CrN6Nb3Ti2 (No. 156) by PBEsol → ρ_calc 7.236 g/cc, mean distance to the closest neighbouring atom 2.113 Å, unit-cell parameter a 3.024 Å, unit cell dimension c 14.79 Å, average distance from the Ti site to its 6 nearest neighbors 2.113 Å
BaO6Ta4 (No. 123) by SCAN+rVV10 → enthalpy of formation -2.72 eV atom⁻¹
Ca3CdO (No. 221) by PBEsol → enthalpy of formation -1.34 eV atom⁻¹
Co4FeRe3 (No. 139) by r²SCAN (remark: doubtful) → enthalpy of formation 0.17 eV atom⁻¹
Pd5ZnZr (No. 123) by MACE-MPA-0 (machine-learned potential) (remark: without LO-TO splitting) → ω_max(Γ) 219 cm-1
As4BaCaMn8 (No. 10) by r²SCAN (remark: doubtful: the cells may be in different spin or electronic states, so their differences needn't come from the stated change) → ρ_calc 5.377 g/cc, mean distance to the closest neighbouring atom 2.659 Å, unit-cell parameter a 7.701 Å, b 4.412 Å, unit cell dimension c 8.699 Å, cell angle beta (conventional cell) 106.7 °
WCoCu (I4mm) by vdW-DF-cx → D(E) averaged from about 0.2 eV below to about 0.2 eV above EF 0.706 states/eV per atom, mean Fermi velocity ⟨vF⟩ 1.822 10⁵ m/s
strontium peroxide (SrO2) (No. 15), [010], [001] shear strain component = +0.75% by GLLB-SC (remark: doubtful: the differences between the cells may be largely numerical noise or rounding) → electron effective mass 1.33 m_e
InB4N2Sb3 (R3m) by BEEF-vdW → V/N 15.9 Å³/atom
Mg2P3SbSn2 (No. 5) by MACE-MPA-0 (machine-learned potential) → softest optical mode frequency at q = 0 (negative if unstable) 66.70 cm-1
Ge3N (No. 65) by rev-vdW-DF2 (remark: without LO-TO splitting) → ω_max(Γ) 2389 cm-1
CsScSe2 (C2/c) by PBEsol → static k value 8.7
CdSb2 (No. 98) by PBEsol → D(E) averaged from about 0.2 eV below to about 0.2 eV above EF 0.135 states/eV per atom, G_Hill 14.34 GPa, VRH Young's modulus 37.94 GPa, C11 39.28 GPa, C12 31.28 GPa, C13 31.25 GPa
MoNbW5 (No. 42), -1% equibiaxial strain in (010) by r²SCAN → longest W–X distance (X = first-shell neighbor) 3.232 Å, relative change in the (010) interplanar spacing 0.827 %
Y2Si2O7 (Fd-3m) by r²SCAN → unit-cell parameter a 9.618 Å, ρ_calc 5.166 g/cc, mean distance to the closest neighbouring atom 1.896 Å, shortest bond length from Y to its first coordination sphere 2.082 Å, longest Y–X distance (X = first-shell neighbor) 2.082 Å [lab value: Y2Si2O7 (phase not stated): density 4.06 g/cm³]
FePt4Pd3 (I4/mmm) by PBEsol+DMFT → maximum long-time d-shell magnetic moment in the paramagnetic phase 2.962 Bohr magnetons, maximum equal-time d-shell moment 3.099 Bohr magnetons
infinite-layer GdNiO2 by r²SCAN+SOC → D(E) averaged from about 0.2 eV below to about 0.2 eV above EF 0.121 states/eV per atom, maximum spin magnetic moment on a single atom 6.731 Bohr magnetons, maximum absolute site-resolved orbital moment m_orb 0.060 Bohr magnetons
ZrFe2Ge (Fm-3m) by HSE06 → theoretical Eg 1.84 eV
Ba2HgMgO4 (No. 10) by PBEsol → ρ_calc 5.154 g/cc, mean distance to the closest neighbouring atom 2.088 Å, unit-cell parameter a 6.827 Å, b 4.053 Å, unit cell dimension c 6.985 Å, cell angle beta (conventional cell) 110.1 °
Se (C2/c), +1% biaxial strain in the (001) plane by HSE06+D3(BJ) → theoretical direct gap Eg,dir 1.830 eV [lab value: unstrained Se (P3221): smallest direct gap 1.95 eV (at an unstated temperature)]
GePbSn2 (No. 122), [001] axis strained uniaxially by +1.5% by SevenNet-0 (machine-learned potential) → elastic strain energy 0.451 meV per atom, uniaxial tensile stress (negative in compression) 0.271 GPa
cadmium titanate (CdTiO3) (No. 140) by r²SCAN → enthalpy of formation -2.50 eV atom⁻¹ [lab value: CdTiO3 (phase not stated): formation enthalpy -1231.8 kJ/mol (298 K)]
CsO4PRb2 (No. 121) by vdW-DF-cx → electron effective mass 0.44 m_e
Sc6SiTe4S (C2/m) by HSE06 (remark: without LO-TO splitting) → ω_max(Γ) 405 cm-1
F6MoRa (No. 166), -1% equibiaxial strain in (11-20) by PBEsol → V/N 15.3 Å³/atom
Br3Cl4Cs4IPb2 (No. 38) by MGGAC → hole effective mass mh* harmonically averaged over directions 0.422 m_e, median optical transition energy 8.427 eV
NaCuMnSe2 (Cm), +0.8% biaxial strain in the (001) plane by MACE-MPA-0 (machine-learned potential) → V/N 21.7 Å³/atom
hcp Ar (P63/mmc) by HSE06+D3 (remark: doubtful: two programs disagree under rVV10) → V/N 42.4 Å³/atom
Cr2HfN2V (No. 38) by LDA → D(E) averaged from about 0.2 eV below to about 0.2 eV above EF 1.025 states/eV per atom, spin polarisation near the Fermi level 2.69 %, maximum spin magnetic moment on a single atom 0.243 Bohr magnetons
K2O6TiZr (No. 8), +1.6% [100] uniaxial strain, lateral dimensions fixed by HSE06 (remark: doubtful) → hole effective mass mh* harmonically averaged over directions 4.705 m_e
Tl2SnBr6 (Fm-3m) by PBEsol → B0 22 GPa
Mg2PdAl (P4/mmm), -3.6% uniaxial strain along [100] by HSE06 → theoretical Eg 0.00 eV